Compound	Space group	System	Functional	Remark	Result	observed
Au5Ga2Ge2	C2/m	Cd substituting for Ga, 1 in 6	PET-OMat-S (machine-learned potential)	doubtful: it relaxed to a cell whose proportions differ from the given one's by over 8%	substitution energy 0.14 eV	-
ScAgZrSe4 (scandium silver zirconium selenide)	Imma, No. 74	neutral scandium vacancy, relative to the pure elements, supercell of 28 atoms	r2SCAN+D3(BJ)-ATM	-	formation energy 7.33 eV	-
MnNi2	I41/amd	(001) surface, 10.8 Å film	HSE06 hybrid DFT	doubtful: it includes the strain energy of another functional's geometry	surface energy 1.36 J/m²	-
Ti4IrRh	P4/mmm	(101) surface, 11.6 Å film	rev-vdW-DF2	-	density of states within about 0.2 eV of the Fermi level 0.806 states/eV per atom	-
Sr2BiI (strontium bismuth iodide)	-	thin film exposing the (11-20) face, thickness ≈ 10 Å, indices referred to the ordered cell, Sb substituted for the outermost Bi	HSE03	-	theoretical smallest direct gap 1.324 eV	-
Y2Pt3ZnGa4 intermetallic	C222, No. 21	nickel on the platinum site (4-fold site), 1 out of 9	BLYP	doubtful: it includes the strain energy of another functional's geometry	substitution energy 1.02 eV	-
SrW2O6 (strontium tungsten oxide)	C2/m, No. 12	(010) facet, 17.6 Å thick film	v2-sregTM	-	electron affinity 4.52 eV	-
TiCo2NiSi2 (titanium cobalt nickel silicide)	P2_1/m, No. 11	(010) facet, 5.4 Å thick film	DFT (PBEsol)	-	density of states within about 0.2 eV of the Fermi level 0.942 states/eV per atom	-
FeCo6Ni5 intermetallic	Immm, No. 71	-	DFT (PBEsol)	-	density of states within about 0.4 eV of the Fermi level 1.140 states/eV per atom; spin polarisation near the Fermi level -63.08 %; shear modulus (Hill average) 113.7 GPa; Young's modulus (Hill average) 293.2 GPa; largest spin moment on one atom 2.527 μB; Poisson's ratio (Hill average) 0.289	-
MoW2O8 (molybdenum tungsten oxide)	Amm2, No. 38	vanadium on the tungsten site (7-fold site), 1 out of 6	r2SCAN meta-GGA	-	density of states within about 0.4 eV of the Fermi level 0.224 states/eV per atom	-
Ta3VCo2 intermetallic	Fmm2, No. 42	-	HSEsol	-	volume 14.2 Å³ per atom	-
Ni2Mo3O8 (nickel molybdenum oxide)	P6_3mc, No. 186	-	B1WC	-	theoretical widest gap near the Fermi level 2.365 eV; theoretical gap between filled and empty levels 2.365 eV; largest spin moment on one atom 1.693 μB	band gap = 1.7 eV (polar hexagonal A2Mo3O8 (kamiokite type), single crystal, optical transmittance), ordered moment = 1.47 μB (hexagonal, polar honeycomb M2Mo3O8 type, single crystal, for Ni, 2 K, single-crystal neutron diffraction)